Computed values

Q: What does r2SCAN+rVV10 give for TlSr2F2 (#139)?
A: The largest atomic moment is 0.57 μB, the magnetisation is 0.00 T and the lead of parallel spins over the best other order is -55 meV per magnetic atom.

Task: estimate the r²SCAN result for CuFe2InSe4 (#121).
Answer: largest atomic moment 3.27 μB, magnetisation 0.00 T and lead of parallel spins over the best other order -152 meV per magnetic atom

Task: estimate the r2SCAN+rVV10 result for MgMn2As2 (#164).
Answer: largest atomic moment 3.97 μB, magnetisation 0.00 T and lead of parallel spins over the best other order -355 meV per magnetic atom

Q: What does r²SCAN give for MnRuAs (#62)?
A: The largest atomic moment is 3.96 μB, the magnetisation is 0.00 T, the size of the spin polarisation at Fermi level is 0.0 % and the lead of parallel spins over the best other order is -19 meV per magnetic atom.
In experiments on MnRuAs (P-62m), the saturation moment per atom is 1.32 μB (powder, saturation magnetization).

Task: estimate the r²SCAN result for SrPaN2 (#166).
Answer: largest atomic moment 0.22 μB, magnetisation 0.00 T, size of the spin polarisation at Fermi level 0.0 % and lead of parallel spins over the best other order -6.3 meV per magnetic atom

Task: estimate the r²SCAN result for La4Lu (#166).
Answer: largest atomic moment 0.25 μB, magnetisation 0.01 T and size of the spin polarisation at Fermi level 25 %

Q: What does r²SCAN give for Mn2VGa (Fm-3m)?
A: The largest atomic moment is 3.38 μB, the magnetisation is 0.93 T and the size of the spin polarisation at Fermi level is 5 %.
In the lab, it shows an ordered moment of 1.28 μB (for Mn, with roughly 8% anti-site disorder, at 6 K, by neutron diffraction) and a saturation moment per atom of 0.47 μB (polycrystal, 5 K, magnetometry).

Q: What does r2SCAN+rVV10 give for CsCuMnTe2 (#119)?
A: The largest atomic moment is 4.18 μB, the magnetisation is 0.00 T and the lead of parallel spins over the best other order is -121 meV per magnetic atom.